Simulation summary

monoclinic Al4 As5 Ga3 P2 (Cm), -3% biaxial strain in (010), no Poisson relaxation
functional: DFT (LDA)
theoretical band gap: 1.00 eV

half-Heusler YNiBi (F-43m)
functional: MACE-MPA-0 (machine-learned potential)
bulk modulus: 98 GPa

monoclinic Ca1 Hf1 O6 Pb1 Ti1 (Pm), at p = 3 GPa
functional: DFT-HSE06
remark: doubtful: the cells may differ in a second way, such as a distortion that only some of them made, so their differences needn't come from the stated change
theoretical band gap: 3.77 eV

Ir4GeSi (R-3m)
functional: DFT-r2SCAN
density of states within about 0.2 eV of the Fermi level: 0.821 states/eV per atom

orthorhombic Al3 As2 P1 (Imm2)
functional: DFT (LDA)
lowest optical phonon at the zone centre (negative if imaginary): 96.25 cm⁻¹

MgZnCl4 (P2/m)
functional: GW (G₀W₀@PBE)
theoretical smallest direct gap: 6.512 eV

Pt1 Te2, free-standing 2D crystal
functional: DFT (LDA)
theoretical smallest direct gap: 1.077 eV

tetragonal ordered In0.75Ga0.25Te (I422), under biaxial strain of +4.5% in the (001) plane
functional: PET-MAD-S 1.6 (machine-learned potential)
volume: 34.3 Å³ per atom

MnFePd2 (I-4m2)
functional: PET-OMat-S (machine-learned potential)
remark: not the ground state; without LO-TO splitting
highest zone-center phonon frequency: 229 cm⁻¹

pyrochroite MnH2O2
functional: DFT (LDA)
remark: not the ground state
net magnetic moment: 1.00 μB per atom

wurtzite InSb, under biaxial strain of -1% in the (0001) plane
functional: PET-OMAD-S+D3(BJ) (machine-learned potential)
volume: 32.9 Å³ per atom
experiment: unstrained InSb (F-43m): volume = 33.98 Å³/atom (diffraction)

tetragonal Fe1 O6 Pb2 Ta1 (P4/mmm), under biaxial strain of +1.6% in the (001) plane
functional: DFT-PBEsol
remark: not the ground state
strain normal to the (001) plane: -1.931 %

rhombohedral C4 S1 Se1 Te2 Tl8 (R3m), under biaxial strain of -1% in the (11-20) plane
functional: DFT-PBEsol
energy relative to the unstrained cell: 1.247 meV/atom
mean in-plane stress, positive in tension: -0.832 GPa

Fe2PtNi (P3m1)
functional: SevenNet-0 (machine-learned potential)
elastic constant C44: 43.25 GPa
Poisson's ratio (Hill average): 0.411
longitudinal speed of sound in a polycrystal: 4.924 km/s
transverse speed of sound in a polycrystal: 1.909 km/s
elastic Debye temperature: 279.1 K

PrAlO3 (R-3c)
functional: DFT-PBEsol
volume: 10.5 Å³ per atom
experiment: volume = 10.78 Å³/atom (diffraction)

TaC (P-6m2), on the lattice of MoC
functional: DFT-r2SCAN
lowest optical phonon at the zone centre (negative if imaginary): 586.7 cm⁻¹